Calculated properties

HSE gives CsTbMgTe3 (Cmcm) (remark: 4f levels left out) a calculated bandgap of 2.34 eV.
HSE predicts that K2GeOS2 (Cmc21) has a calculated bandgap of 3.57 eV.
GW (G0W0@r2SCAN) gives MgHg2S3 (Imm2) (start: r²SCAN) a calculated bandgap of 1.73 eV.
HSE predicts that Li3Ba2TaN4 (C2/c) has a calculated bandgap of 3.45 eV.
r2SCANh predicts that Ba8MgSn7O16 (Cm) has a calculated bandgap of 1.99 eV.
HSE gives Hf7W(P2O7)8 (P1) a calculated bandgap of 2.00 eV.
an optimally tuned hybrid with spin-orbit coupling gives Pb2Pa2O7 (P1) a calculated bandgap of 3.42 eV.
r²SCAN gives Pd3Cu (R-3m) a calculated bandgap of 0.00 eV.
HSE06+D3 predicts that KGe2N3 (Cmc21) has a calculated bandgap of 3.59 eV.
DD-r2SCANH with spin-orbit coupling gives Mg2CdSe3 (Cc) a calculated bandgap of 3.51 eV.
HSE gives KNaZnP2O7 (P21/c) a calculated bandgap of 6.26 eV.
r2SCANh gives Hg12Cd11CrO24 (C2/m) a calculated bandgap of 0.00 eV.
r2SCAN+rVV10 predicts that Bi8RhAs7S24 (P1) has a calculated bandgap of 0.96 eV.
HSE predicts that zircon-type NbBO4 has a calculated bandgap of 4.28 eV.
HSE gives InAl3As4 (P-43m) a calculated bandgap of 2.18 eV.
HSE06+D3 predicts that chalcopyrite Ga2AsP (I-42d) has a calculated bandgap of 2.05 eV. In experiments on Ga2AsP (alloy, F-43m), the band gap is 2.0 eV (300 K).